First-principles data

Calculations on CoYLa (space group #71) with r2SCAN meta-GGA yield a volume of 27 Å^3/atom. With r2SCAN meta-GGA, we obtain for Ni₃Fe₉Nb₂P₇ (space group #174) a volume of 12 Å^3/atom. Calculations on Pd₃MgSb₈ (space group #148) with r2SCAN meta-GGA yield a volume of 24 Å^3/atom. With r2SCAN meta-GGA, we obtain for Cd₆Cs₄S₉ (space group #1) a volume of 30 Å^3/atom. With r2SCAN+rVV10, we obtain for Zn₃HgS₄ (space group #31) a volume of 21 Å^3/atom. Calculations on La₅YO₁₄N₂ (space group #2) with r2SCAN meta-GGA yield a volume of 16 Å^3/atom. Calculations on HfFeP (space group Pnma) with r2SCAN meta-GGA yield a volume of 14 Å^3/atom. Calculations on Nb₄PbNa₃O₁₂ (space group #204) with r2SCAN meta-GGA yield a volume of 12 Å^3/atom. Calculations on Ca2MgWO6 (space group R3) with r2SCAN+U yield a volume of 12 Å^3/atom. In the lab, Ca2MgWO6 (P21/c) shows a volume of 11.60 Å³/atom (293 K, diffraction). Calculations on SiP₂O₇ (space group #176) with r2SCAN+rVV10 yield a volume of 11 Å^3/atom. Measurements on SiP2O7 (P21/c) find a volume of 10.88 Å³/atom (diffraction). Calculations on Ti₂In₂O₇ (space group #12) with r2SCAN meta-GGA yield a volume of 14 Å^3/atom. Calculations on Ti₂CBi (space group #194) with r2SCAN+rVV10 yield a volume of 16 Å^3/atom.